{"compound": "monoclinic Co8 Ge1 Si7", "space_group": "Cm, no. 8", "method": "DFT (PBEsol)", "Co-site bond length averaged over the 10 nearest neighbours [Å]": 2.485}
{"compound": "hcp vanadium", "method": "DFT-LDA", "average DOS within approximately ±0.2 eV of the Fermi level [states/eV per atom]": 1.637, "mean Fermi velocity ⟨v_F⟩ [10⁵ m/s]": 3.463}
{"compound": "wurtzite aluminum phosphide", "space_group": "P63mc, no. 186", "method": "DFT-LDA", "reciprocal of the direction-averaged inverse hole effective mass [m₀]": 0.439, "G_H [GPa]": 47.70, "Hill Young's modulus E_H [GPa]": 121.3, "c11 [GPa]": 158.9, "c12 [GPa]": 60.35}
{"compound": "B2 cobalt aluminide", "space_group": "Pm-3m, no. 221", "method": "DFT (PBE)", "average volume per atom [Å3/atom]": 12}
{"compound": "cubic RbPbI3 (rubidium lead iodide)", "space_group": "Pm-3m, no. 221", "system": "external pressure of 2 GPa", "method": "DFT-LDA", "a [Å]": 5.957, "crystallographic density D_x [g/cm3]": 5.288, "average nearest-neighbor distance [Å]": 3.226}
{"compound": "Pb3Ga5", "space_group": "C222", "method": "LAK", "theoretical band gap [eV]": 0.0}
{"compound": "trigonal Ge3 Si3 Sn2", "space_group": "P3m1, no. 156", "method": "RPBE", "theoretical band gap [eV]": 0.0}
{"compound": "trigonal Cd3 S8 Zn5", "space_group": "P3m1, no. 156", "system": "ε_[1-100] = +1%, uniaxial", "method": "HSEsol", "theoretical band gap [eV]": 2.2}
{"compound": "tetragonal Au6 Pd1 Pt1", "space_group": "P4/mmm, no. 123", "system": "-1.2% (001) biaxial strain", "method": "DFT (PBE)", "average volume per atom [Å3/atom]": 17}
{"compound": "Sb8Se3S", "space_group": "P3m1", "method": "DFT-LDA", "theoretical band gap [eV]": 0.0}
{"compound": "β-Si3N4", "space_group": "P63/m", "system": "+1% biaxial strain in the (0001) plane", "method": "PBEsol+D3(BJ)", "average volume per atom [Å3/atom]": 11, "observed": "unstrained Si3N4 (P63/m): volume 10.39 Å³/atom (150 K, diffraction)"}
{"compound": "orthorhombic Nb1 O4 W1", "space_group": "Cmmm, no. 65", "system": "using the WTiO4 cell parameters", "method": "DFT (PBE)", "theoretical band gap [eV]": 0.0}
{"compound": "monoclinic In4 S3 Te3", "space_group": "Cm, no. 8", "system": "-3% (100) biaxial strain", "method": "PBE+D3(BJ)", "average volume per atom [Å3/atom]": 26}
{"compound": "hexagonal Co3 Ge2 Hf3 Si1", "space_group": "P-6, no. 174", "method": "DFT-LDA", "remark": "doubtful", "highest spin moment of any atom [μ_B]": 0.001}
{"compound": "orthorhombic Al1 B1 N2", "space_group": "Amm2, no. 38", "system": "external pressure of 2 GPa", "method": "rev-vdW-DF2", "reciprocal of the direction-averaged inverse hole effective mass [m₀]": 1.134}
{"compound": "hexagonal Br1 Mo1 P1", "space_group": "P-6m2, no. 187", "method": "rVV10", "a [Å]": 3.299, "unit cell dimension c [Å]": 12.54, "crystallographic density D_x [g/cm3]": 5.812, "average nearest-neighbor distance [Å]": 2.576}